DFT results

Compound, Space group, Case, Theory, Result, measured
AuAc2O2, No. 139, -, DFT-r2SCAN, magnetization M 0.00 μ_B/atom, -
Fe5B3, I4/mcm, -, DFT-PBEsol, average phonon-limited current spin polarization 22 %; maximum spin polarization of the phonon-limited current over all directions 22 %; magnitude of the mean phonon-limited current spin polarization 22 %; phonon-limited electrical resistivity at 300 K in the lowest-resistivity direction 43.81 μΩ cm, -
CsSb5S8, Cm, -, "HSE06 with spin-orbit coupling where it matters, averaged at 300 K, over all directions", direction-averaged hole mass from HSE06 1.36 m_e, -
Na3HgF7, P1, -, "r²SCAN, harmonic", "lowest zone-center optical phonon frequency from r2SCAN (imaginary modes shown as negative) 69 cm^-1; max. phonon frequency at q = 0 (r2SCAN, without NAC) 464 cm^-1; r2SCAN frequency of the softest cell-doubling mode (imaginary shown as negative) 10 cm^-1; frequency of the leading phonon instability in r²SCAN (negative, 0 if no mode is unstable) 0 cm^-1; maximum phonon wavenumber at the r2SCAN level 487 cm^-1; mean vibrational frequency from the r²SCAN functional 212 cm^-1", -
MoMn3B4, Pm, -, "r²SCAN, with independent particles", "extinction coefficient k of the film at 365 nm 2.52; n (film, λ = 365 nm) 2.74", -
Ag2BiO3, Pnn2, -, DFT-r2SCAN, average volume per atom 15.2 Å³/atom, volume 15.10 Å³/atom (diffraction)
La2B4O9, P-1, -, a fit to the RPA's screening (on r²SCAN's bands), inverse screening length 1.48 Å⁻¹, -
CuGePS, R3m, (0001) surface, DFT-r2SCAN, E_surf 0.54 J/m^2, -